α-manganese arsenide in P63/mmc, No. 194 by PBE+D3 -> lattice parameter a 3.609 Å, c-axis length 5.312 Å [measured: a = 3.74, c = 5.75 Å (hexagonal, X-ray diffraction)]
pyrite-type osmium disulfide in Pa-3, No. 205 by HSE06+D3 -> lattice parameter a 5.552 Å [measured: a = 5.65 Å (pyrite type (C2))]
cubic Laves phase ScCo2 by PBEsol -> lattice parameter a 6.745 Å [measured: a = 6.921 Å (C15 Cu2Mg type)]
L21 Ni2HfGa by rev-vdW-DF2 -> lattice parameter a 6.045 Å [measured: a = 6.045 Å (diffraction)]
Nb4AlC3 MAX phase by optB88-vdW -> lattice parameter a 3.153 Å, c-axis length 24.283 Å [measured: a = 3.12, c = 24.12 Å (MAX phase)]
lead germanate (Pb5Ge3O11) in P3, No. 143 by PBE0 -> lattice parameter a 10.363 Å, c-axis length 10.816 Å [measured: a = 10.19, c = 10.624 Å (ferroelectric, trigonal P3)]
magnesium bromide (MgBr2) in P-3m1, No. 164 by LAK -> lattice parameter a 3.867 Å, c-axis length 6.302 Å [measured: a = 3.82 Å (CdI2 type)]
CsCl-type TmCd by BEEF-vdW -> lattice parameter a 3.713 Å [measured: a = 3.66 Å]
alpha-cadmium arsenide in I41/acd, No. 142 by r²SCAN0 -> lattice parameter a 12.744 Å, c-axis length 25.279 Å [measured: a = 12.6, c = 25.4 Å (tetragonal)]
bismoclite (bismuth chloride oxide) by r²SCANh -> lattice parameter a 3.882 Å, c-axis length 7.580 Å [measured: a = 3.891, c = 7.369 Å (PbFCl type, 299 K)]
ScOs2 in P63/mmc, No. 194 by revPBE+D3 -> lattice parameter a 5.161 Å, c-axis length 8.441 Å [measured: a = 5.188, c = 8.505 Å (MgZn2 type (C14))]
B2 RuGa in Pm-3m, No. 221 by HSEsol -> lattice parameter a 2.970 Å [measured: a = 3.01 Å (CsCl type)]
Bi4GeTe7 in P-3m1, No. 164 by MS2 -> lattice parameter a 4.334 Å, c-axis length 24.003 Å [measured: a = 4.36, c = 23.92 Å (powder XRD)]
gamma-copper(I) bromide in F-43m, No. 216 by HSEsol -> lattice parameter a 5.629 Å [measured: a = 5.68 Å (cubic)]
fcc yttrium dihydride by r²SCANh -> lattice parameter a 5.197 Å [measured: a = 5.201 Å (295 K, X-ray diffraction)]
alpha-ThSi2-type lanthanum disilicide in I41/amd, No. 141 by r2SCAN -> lattice parameter a 4.389 Å, c-axis length 13.621 Å [measured: a = 4.3, c = 13.84 Å]
Pr2Te4O11 in C2/c, No. 15 by r2SCAN -> lattice parameter a 12.738 Å, cell parameter along the b axis 5.273 Å, c-axis length 16.467 Å, unit-cell angle β 105.35 degrees
1T-nickel ditelluride in P-3m1, No. 164 by r²SCAN0 -> lattice parameter a 3.890 Å, c-axis length 5.418 Å [measured: a = 3.86, c = 5.28 Å (C6)]
hexagonal magnesium diboride by PBE -> lattice parameter a 3.074 Å, c-axis length 3.526 Å [measured: a = 3.086, c = 3.524 Å (hexagonal)]
Th3N4 in R-3m by PBE -> lattice parameter a 3.879 Å, c-axis length 27.477 Å [measured: a = 3.871, c = 27.385 Å (hR7)]
γ-bismuth tungstate by r²SCANh -> lattice parameter a 5.469 Å, cell parameter along the b axis 16.544 Å, c-axis length 5.495 Å [measured: a = 5.437, b = 16.43, c = 5.458 Å (diffraction, on the paper's own axes)]
β-Ag8SnSe6 by BEEF-vdW -> lattice parameter a 8.206 Å, cell parameter along the b axis 8.025 Å, c-axis length 11.361 Å [measured: a = 11.07 Å (β', 298 K, on the paper's own axes)]
double perovskite Sr2CaWO6 in P21/c, No. 14 by vdW-DF3-opt2 -> lattice parameter a 5.749 Å, cell parameter along the b axis 5.874 Å, c-axis length 10.010 Å, unit-cell angle β 125.20 degrees [measured: a = 5.77, b = 5.854 Å (powder X-ray diffraction, on the paper's own axes)]
PrLuSe3 in Cmcm by vdW-DF2 -> lattice parameter a 4.149 Å, cell parameter along the b axis 13.538 Å, c-axis length 10.218 Å [measured: a = 4.005, b = 12.996, c = 9.865 Å (single crystal, 193 K, single-crystal X-ray diffraction, on the paper's own axes)]